First-principles data

TaNb3Ni2 (Amm2) (-2.4% biaxial strain in the (100) plane) was studied in HSE06 (remark: without LO-TO splitting), where its highest phonon wavenumber at q = 0 (without LO–TO splitting) equals 275 1/cm.
SrCu2Al (No. 166) was studied in PBEsol (remark: without LO-TO splitting), where its highest phonon wavenumber at q = 0 (without LO–TO splitting) equals 330 1/cm.
NbOCl2Br (No. 12) (at 4 GPa) was studied in rVV10 (remark: without LO-TO splitting), where its highest phonon wavenumber at q = 0 (without LO–TO splitting) equals 407 1/cm.
Ga4P2AsSb (No. 156) (+2% uniaxial strain along [1-100], other dimensions held) was studied in r²SCAN (remark: without LO-TO splitting), where its highest phonon wavenumber at q = 0 (without LO–TO splitting) equals 361 1/cm.
Within BEEF-vdW, gamma-TiAl (No. 123) (-1% uniaxial strain along [001]) (remark: without LO-TO splitting) is found to have a highest phonon wavenumber at q = 0 (without LO–TO splitting) of 317 1/cm.
Within r2SCAN+D3(BJ)-ATM, SrZrAs2O8 (No. 12) (remark: without LO-TO splitting) is found to have a highest phonon wavenumber at q = 0 (without LO–TO splitting) of 949 1/cm.
Within PBEsol, ScSbNi2O6 (No. 146) (remark: not the ground state; without LO-TO splitting) is found to have a highest phonon wavenumber at q = 0 (without LO–TO splitting) of 664 1/cm. Measurements on ScSbNi2O6 (R3) find a highest zone-centre phonon of 723 cm⁻¹ (polycrystal, unpolarised Raman).
FeTl3 (No. 136) was studied in MACE-MPA-0 (machine-learned potential) (remark: without LO-TO splitting), where its highest phonon wavenumber at q = 0 (without LO–TO splitting) equals 170 1/cm.
Zn2Hg4Se5Te (No. 156) (+2% biaxial strain in the (10-10) plane) was studied in r²SCAN (remark: without LO-TO splitting), where its highest phonon wavenumber at q = 0 (without LO–TO splitting) equals 210 1/cm.
Within PET-OMat-S (machine-learned potential), AgInSn2 (No. 123) (remark: without LO-TO splitting) is found to have a highest phonon wavenumber at q = 0 (without LO–TO splitting) of 111 1/cm.
Within r²SCAN, Ti4RhCu3 (No. 99) (remark: without LO-TO splitting) is found to have a highest phonon wavenumber at q = 0 (without LO–TO splitting) of 302 1/cm.
Within PET-OMat-S (machine-learned potential), Ta2NiAl3 (No. 166) (remark: without LO-TO splitting) is found to have a highest phonon wavenumber at q = 0 (without LO–TO splitting) of 534 1/cm.
Within r²SCAN, Ca3Cd2Sb4 (No. 12) (remark: without LO-TO splitting) is found to have a highest phonon wavenumber at q = 0 (without LO–TO splitting) of 182 1/cm.
Within SevenNet-0 (machine-learned potential), Ti2Pt2Ni2InAl (P-4m2) (+1% uniaxial strain along [001], other dimensions held) (remark: without LO-TO splitting) is found to have a highest phonon wavenumber at q = 0 (without LO–TO splitting) of 281 1/cm.
Sn3TaC (No. 221) was studied in r²SCAN (remark: without LO-TO splitting), where its highest phonon wavenumber at q = 0 (without LO–TO splitting) equals 393 1/cm.
Within PBEsol, CsClBr6 (No. 166) (remark: without LO-TO splitting) is found to have a highest phonon wavenumber at q = 0 (without LO–TO splitting) of 265 1/cm.